AlB2-type TaB$_{2}$ (P6/mmm, #191) by r2SCAN → V/N 9.1 Å3/atom; vs measured: volume 8.81 Å³/atom (diffraction)
monoclinic AgHg$_{2}$TlSe$_{2}$S$_{2}$ (Cm, #8) by PET-MAD-S 1.6 (machine-learned potential) → V/N 27.6 Å3/atom
Hf3PdAg2 (P4/mmm) by PET-OMat-S (machine-learned potential) (remark: doubtful: it relaxed to a cell whose proportions differ from the given one's by over 8%) → V/N 19.3 Å3/atom
orthorhombic ZrGe (Cmcm, #63), -1.5% biaxial strain in the (001) plane by HSE12 → V/N 18.2 Å3/atom
RuW2N3 (R32) by OFR2 → V/N 10.1 Å3/atom
L12 Pt$_{3}$Pb by PBEsol → V/N 16.8 Å3/atom; vs measured: volume 16.71 Å³/atom (diffraction)
tetragonal Cs$_{2}$TaSCl$_{5}$ (I4mm, #107) by r2SCAN → V/N 31.5 Å3/atom
Li2RbPSe3S (Cm) by r²SCAN+D4 → V/N 24.7 Å3/atom
hexagonal Ti$_{2}$NbMoN$_{4}$ (P$\bar{6}$m2, #187) by PBEsol → V/N 9.9 Å3/atom
CdZn3Hg2S5Se (Cm), +2.4% biaxial strain in the (001) plane by LDA → V/N 22.5 Å3/atom
cubic Mn$_{2}$CoGa (F$\bar{4}$3m, #216) by PBEsol (remark: doubtful) → V/N 11.4 Å3/atom
monoclinic Sb$_{4}$AsPS$_{4}$ (Cm, #8) by HSE06+D3(BJ) → V/N 22.0 Å3/atom
tetragonal ordered Cs$_{0.5}$Li$_{0.5}$Cl (P4/nmm, #129) by PBEsol → V/N 27.4 Å3/atom
WNi4Al3 (I4/mmm) by r2SCAN → V/N 12.3 Å3/atom
trigonal InGa$_{3}$P$_{2}$As$_{2}$ (P3m1, #156), at 2 GPa by r2SCAN → V/N 22.3 Å3/atom
BaSrPt2Ge6 (Amm2) by MS-PBEl → V/N 21.0 Å3/atom
tetragonal LaTi$_{2}$Ni (P4/mmm, #123) by r2SCAN → V/N 18.8 Å3/atom
tetragonal HgTl$_{2}$Cl$_{2}$ (I4/mmm, #139) by PET-MAD-S 1.6 (machine-learned potential) → V/N 36.7 Å3/atom
Ba2HFBr2 (P-4m2) by r²SCAN+rVV10 → V/N 24.9 Å3/atom
monoclinic SnSi$_{4}$Ge$_{2}$C (Pm, #6), -1% biaxial strain in the (001) plane by r²SCAN+SOC → V/N 19.2 Å3/atom
monoclinic YAlHfN$_{2}$ (C2/m, #12) by r²SCAN+D3(BJ) → V/N 13.8 Å3/atom
cubic HfAuSn (F$\bar{4}$3m, #216) by LDA → V/N 21.5 Å3/atom
RhPt (P4/mmm) by PBEsol → V/N 14.3 Å3/atom
trigonal VPtS$_{2}$Se$_{2}$ (P3m1, #156) by r²SCAN+D3(BJ) → V/N 19.7 Å3/atom